formula  symmetry  system  theory  remark  result  experiment
In<sub>4</sub>GaAl<sub>2</sub>N<sub>7</sub>  No. 8  Pb<sub>In</sub> defect (site 1 of 4), 1-in-8 replacement  DFT (LDA)  -  computed widest gap near the Fermi level 0.334 eV; computed gap between filled and empty levels 0.000 eV  -
In<sub>2</sub>Ga<sub>3</sub>As<sub>3</sub>Sb<sub>2</sub>  No. 119  Vac<sub>Ga</sub><sup>×</sup> defect (next to 4 Sb), 30-atom supercell, referenced to the pure elements  DFT-r2SCAN  -  defect formation energy 2.7 eV  -
SrAg<sub>5</sub>  No. 216  O<sub>i</sub><sup>×</sup> defect, supercell size: 24 atoms  DFT-r2SCAN  -  largest shift of a host atom 0.541 Å  -
K<sub>2</sub>MnHgCl<sub>6</sub>(110) surface  No. 2  14.4-Å-thick slab  GAM  not the ground state  largest spin moment on one atom 4.486 μB  -
RhBO3  R-3c  Ru substituting for Rh, 1 in 8  AM05  -  computed gap between filled and empty levels 0.175 eV  -
Zr<sub>2</sub>ZnIn  No. 139  -  r2SCAN+SOC  -  density of states within about 0.2 eV of the Fermi level 0.713 states/eV per atom; mean Fermi velocity 4.254 10⁵ m/s  -
Ta7NbN8  P-6m2  -  HSE12s  -  density of states within about 0.4 eV of the Fermi level 0.123 states/eV per atom; energy of mixing from NbN and TaN in the P63/mmc structure -2.684 meV/atom  -
Ca<sub>2</sub>La<sub>2</sub>InSnGe<sub>4</sub>  No. 10  -  SevenNet-l3i5 (machine-learned potential)  -  bulk modulus 53 GPa  -
Ag<sub>3</sub>AuSe<sub>2</sub>  No. 155  -  DFT-HSE06  -  computed widest gap near the Fermi level 0.619 eV; computed gap between filled and empty levels 0.619 eV  Ag3AuSe2 (I4132): band gap 0.9 eV (powder, diffuse reflectance)
LaScNi2Ga2  P-3m1  (11-20) surface, 8.5 Å film  GAM  -  density of states within about 0.2 eV of the Fermi level 1.062 states/eV per atom  -
reidite (ZrSiO4)  I41/a  V substituting for Si, 1 in 4  DFT-PBEsol  -  net spin moment of the cell 1 μB; largest spin moment on one atom 0.735 μB  -
In<sub>2</sub>Al<sub>3</sub>P<sub>4</sub>Sb(11-20) surface  No. 160  6.1-Å-thick slab  DFT-r2SCAN  -  computed smallest direct gap 0.504 eV  -
MgZrZn2  Fm-3m  (110) surface, 16.1 Å film  HSEsol  -  computed band gap 0.0 eV  -
Y<sub>3</sub>As<sub>2</sub>Bi(10-10) surface  No. 164  3.6-Å-thick slab  r2SCAN+SOC  -  ionization potential 3.9 eV  -
Sc<sub>3</sub>AsS<sub>2</sub>  No. 164  -  PET-MAD-S 1.6 (machine-learned potential)  without LO-TO splitting  top optical phonon 301 cm⁻¹  -
BaAs<sub>2</sub>Te<sub>2</sub>Se<sub>6</sub>  No. 2  -  DFT-HSE06  -  volume 32 Å³ per atom  -
InSbSe  Cm  sheet, 2 layers  HSE03  doubtful  ionization potential 5.0 eV  -
HfZrTi2Se8  -  Br substituting for Se (next to 2 Ti and 1 Zr) in a sheet, 1 in 32  DFT-r2SCAN  -  computed widest gap near the Fermi level 0.408 eV  -
Hf<sub>2</sub>Ni<sub>4</sub>ZnAl(10-10) surface  No. 164  7.0-Å-thick slab  DFT-HSE06  doubtful: it includes the strain energy of another functional's geometry  surface energy 2.4 J/m²  -
Ba<sub>2</sub>Mg<sub>4</sub>InGa<sub>3</sub>  No. 115  Ge<sub>In</sub> defect, 1-in-4 replacement  DFT-r2SCAN  -  lattice constant a 4.788 Å; lattice constant c 11.65 Å; mean distance from the doped site to its 4 nearest neighbours 2.716 Å; change in volume per atom -0.910 %  -
In<sub>5</sub>GaPAs<sub>5</sub>  No. 8  -  DFT-PBEsol  -  energy of mixing from Ga6PAs5 and In6PAs5 in the Cm structure 6.975 meV/atom  -
CsNaMg2Sb2  P4mm  neutral Sb vacancy (site 2 of 2), 24-atom cell, from the pure elements  r2SCAN+D3(BJ)-ATM  -  defect formation energy 3.4 eV  -
BaSrSn<sub>3</sub>O<sub>8</sub>  No. 8  -  DFT-PBEsol  -  volume 16 Å³ per atom  -
PdCu(11-20) surface  No. 166  9.4-Å-thick slab  DFT-HSE06  doubtful  density of states within about 0.2 eV of the Fermi level 0.217 states/eV per atom  -